At the PBE+D3(BJ) level, indium(II) sulfide (No. 12) shows a calculated smallest direct gap of 1.413 eV. As measured, InS (β, orthorhombic) has a smallest direct gap of 2.58 eV.

According to PBE+D3(BJ), AlB3P4 (No. 187) has a density of 2.169 g/cm³, a mean distance to the nearest neighbour of 1.981 Å, a lattice constant a of 3.431 Å, a lattice constant c of 13.76 Å and a mean distance from the P site to its 3 nearest neighbours of 1.981 Å.

According to GGA-PBE, the Cu-In compound CuIn2 (No. 139) has a volume of 21.1 Å³/atom.

At the revPBE level, an atomically thin sheet of vanadium(IV) sulfide (uniaxially strained in-plane by +3%, normal to a shortest lattice vector) (remark: doubtful) shows an energy relative to the unstrained cell of 6.840 meV/atom.

At the Stillinger-Weber (force field) level, ordered HgS0.25Se0.25Te0.5 (No. 156) shows a volume of 29.9 Å³/atom.

At the GGA-PBEsol level, the Ir-Co compound IrCo3 (No. 166) shows a net moment of 1.28 μB/atom.

At the PBE+D3(BJ) level, zinc-blende aluminium antimonide (remark: doubtful: the k-points may have missed a band edge, or a crossing of bands) shows a mean electron mass of 0.34 m_e. In the lab, it shows an electron mass of 0.3 m_e (approximate).

According to BLYP, Heusler LiAg2Sn has a volume of 20.3 Å³/atom. Experimentally, LiAg2Sn (Fm-3m) has a volume of 17.90 Å³/atom (293 K, diffraction).

According to GGA-PBEsol, ordered InAs0.25Sb0.75 (No. 160) has an energy of formation of -0.09 eV/atom.

At the r²SCAN level, VMoGeSi3 (No. 38) (at p = 4.5 GPa) shows a density of states within about 0.2 eV of the Fermi level of 0.338 states/eV per atom.

According to GGA-PBEsol, ordered In0.5Sc0.5N (No. 156) (at p = 6 GPa) has a calculated smallest direct gap of 1.585 eV.

At the GGA-PBEsol level, the Ti-Mo-Cu compound TiMoCu2 (No. 99) (remark: without LO-TO splitting) shows a top optical phonon of 245 cm-1.

At the GGA-PBE level, SbFeNi2O6 (R3) (+2% biaxial strain in the (0001) plane, other dimensions held) (remark: doubtful) shows a net moment of 0.50 μB/atom.

According to Stillinger-Weber (force field), ordered Cd0.5Hg0.5S0.5Se0.5 (No. 156) has a shear modulus (Hill average) of 28.42 GPa, a Young's modulus (Hill average) of 73.17 GPa, an elastic constant C11 of 96.49 GPa, an elastic constant C12 of 38.15 GPa, an elastic constant C13 of 35.96 GPa and an elastic constant C33 of 103.4 GPa.

At the PET-OMat-S (machine-learned potential) level, Al2NP (No. 156) (at p = 5 GPa) (remark: without LO-TO splitting) shows a top optical phonon of 653 cm-1.

According to GGA-PBEsol, zinc chromite (No. 141) (remark: without LO-TO splitting) has a top optical phonon of 668 cm-1. As measured, ZnCr2O4 (cubic normal spinel, Fd-3m) has a highest zone-centre phonon of 684 cm⁻¹ (powder, 300 K, Raman).